Computed values

crystal & symmetry & case & method & remark & result & experimental value \\
\hline
monoclinic BrF$_{4}$Na$_{4}$Tl & C2/m, No. 12 & - & PBEsol & - & cell volume per atom 16.5 A^3/atom & - \\
orthorhombic B$_{4}$Fe$_{2}$Mo & Immm, No. 71 & (001) slab, 12.5-Å-thick slab & PBEsol & - & vacuum work function 4.69 eV & - \\
rhombohedral Hf$_{2}$CH & R-3m, No. 166 & (11-20) slab, 8.2-Å-thick slab & PBEsol & - & specific surface energy 2.94 J m-2 & - \\
orthorhombic PtSn$_{4}$ & Ccce, No. 68 & (001) slab, 6.4-Å-thick slab & PBE & doubtful & density of states within about 0.2 eV of the Fermi energy 0.485 states/eV per atom & - \\
monoclinic As$_{3}$GaIn$_{2}$ & Cc, No. 9 & (010) slab, 19.0-Å-thick slab & PBE & - & computed lowest direct band-gap energy E$_{dir}$ 0.494 eV & - \\
trigonal HgMg$_{2}$S$_{2}$Se & P3m1, No. 156 & Bi substituting for Se (Bi$_{\mathrm{Se}}$), 1/4 substitution & RPBE & doubtful: it includes the strain energy of another functional's geometry & energy of substitution 2.00 eV & - \\
Cu3Ti-type Cu$_{3}$Sn & - & (100) slab, 6.4-Å-thick slab & PBE & - & vacuum work function 4.50 eV & - \\
monoclinic GeSi$_{3}$Ti$_{2}$ & P2/c, No. 13 & - & SevenNet-l3i5 (machine-learned potential) & - & cell volume per atom 14.6 A^3/atom & - \\
Au3In2GaSb2 & Pmm2 & - & PET-OMAD-S (machine-learned potential) & - & formation energy per atom -0.03 eV per atom & - \\
orthorhombic Al$_{4}$BSb$_{5}$ & Imm2, No. 44 & - & PBEsol & - & cell volume per atom 26.8 A^3/atom & - \\
In2GaSb2As & Imm2 & (100) surface, 8.8 Å film & HSEsol & - & electron affinity (EA) 3.66 eV & - \\
rhombohedral In$_{2}$S$_{3}$ & R-3c, No. 167 & - & HSE06 & doubtful & computed largest E$_{g}$ near the Fermi energy 1.671 eV; computed energy gap between occupied and unoccupied states 1.671 eV & In2S3 (I41/amd): band gap 2.12 eV (powder, optical characterisation) \\
TiNiGe2 & Pmn21 & (100) surface, 7.7 Å film & r2SCAN & - & computed band gap 0.00 eV & - \\
Fe4Te7S & R3 & - & PET-OMat-S (machine-learned potential) & - & cell volume per atom 19.8 A^3/atom & - \\
orthorhombic MgO$_{4}$Sn$_{3}$ & Pmm2, No. 25 & 2D sheet, 1-layer & HSE06 & - & computed band gap 3.52 eV & - \\
Si2GeC & P-4m2 & - & MS2 & - & cell volume per atom 15.2 A^3/atom & - \\
hexagonal C$_{2}$TaW & P-6, No. 174 & - & PBEsol & - & cell volume per atom 11.4 A^3/atom & - \\
rhombohedral GeTe & - & - & PET-OMAD-S (machine-learned potential) & - & cell volume per atom 26.1 A^3/atom & GeTe (Fm-3m): volume 27.27 Å³/atom (diffraction) \\
orthorhombic C$_{5}$Hf$_{4}$Zr & Immm, No. 71 & - & PET-MAD-S 1.6 (machine-learned potential) & - & formation energy per atom -1.11 eV per atom & - \\
monoclinic N$_{3}$Nb$_{2}$Ta & Cm, No. 8 & (010) slab, 7.3-Å-thick slab & PBEsol & - & vacuum work function 4.22 eV & - \\
cubic CoPd$_{3}$ & Pm-3m, No. 221 & (111) slab, 6.7-Å-thick slab & LDA (VWN) & doubtful: it includes the strain energy of another functional's geometry & specific surface energy 1.94 J m-2 & - \\
ZrTiSi2 & P21/m & (010) surface, 7.4 Å film & PET-OMAD-S (machine-learned potential) & - & specific surface energy 2.04 J m-2 & - \\
Al2NP & R3m & (11-20) surface, 6.9 Å film & r2SCAN & doubtful: it includes the strain energy of another functional's geometry & specific surface energy 0.57 J m-2 & - \\
NbMo2 & Fmmm & (100) surface, 6.4 Å film & PBE & - & avg. NN distance r$_{NN}$ 2.614 Å; distance between the top and bottom atomic planes of the slab 4.856 Å & - \\